DFT results

B1 K1 O2 in C2/m, monoclinic / DFT (PBEsol) / volume per atom 12.8 Å^3/atom; vs expt.: B1 K1 O2 (R-3c): volume = 14.37 Å³/atom (diffraction)
Ni3 Pt1 S6 in R3, rhombohedral / DFT (PBEsol) / volume per atom 15.0 Å^3/atom
Ni4 Sb4 Ti2 Zr1 in I-42m, tetragonal / PET-OMat-S (machine-learned potential) / volume per atom 19.2 Å^3/atom
Ge2 W1 in I4/mmm, tetragonal / hybrid DFT (HSE06) / volume per atom 14.9 Å^3/atom
S1 Se7 Sn3 Zr1 in P3m1, trigonal / DFT-LDA / volume per atom 23.9 Å^3/atom
Ga2 In2 N3 Sb1 in R3m, rhombohedral, pressurized to 16 GPa / SOGGA11 / volume per atom 15.2 Å^3/atom
MoP2 in C2/m, +1.5% biaxial strain in the (001) plane / DFT (r2SCAN) / volume per atom 14.9 Å^3/atom
Ca1 S2 Sr1 in P4/mmm, tetragonal / r2SCAN+D3(BJ) / volume per atom 25.1 Å^3/atom
Nb1 O1 in Pm-3m, cubic, under uniaxial strain of -0.5% in the [111] direction / LAK / volume per atom 12.9 Å^3/atom; vs expt.: unstrained Nb1 O1 (Pm-3m): volume = 12.44 Å³/atom (diffraction)
Zr3AgZn2 in P4/mmm / DFT (r2SCAN) (remark: doubtful: it relaxed to a cell whose proportions differ from the given one's by over 8%) / volume per atom 18.9 Å^3/atom
Ag4 S5 Se3 Si2 Zn2 in P1, triclinic / PET-OMAD-S (machine-learned potential) / volume per atom 21.4 Å^3/atom
Al2 Fe3 In1 in P4/mmm, tetragonal / hybrid DFT (HSE06) (remark: doubtful: the cell isn't fully relaxed) / volume per atom 14.9 Å^3/atom
Ag1 Al1 S2 in P-4m2, tetragonal / hybrid DFT (HSE06) / volume per atom 21.4 Å^3/atom; vs expt.: Ag1 Al1 S2 (P3m1): volume = 18.14 Å³/atom (diffraction)
As2 La2 Ni1 in I4/mmm, tetragonal / MACE-MPA-0 (machine-learned potential) / volume per atom 25.9 Å^3/atom
magnesite (MgCO3) in R-3c, -1.5% biaxial strain in the (0001) plane / WC / volume per atom 9.2 Å^3/atom; vs expt.: unstrained MgCO3 (R-3c): volume = 9.31 Å³/atom (diffraction)
C3 Hf1 Nb1 Ta1 in P3m1, trigonal / PET-MAD-S 1.6 (machine-learned potential) / volume per atom 11.6 Å^3/atom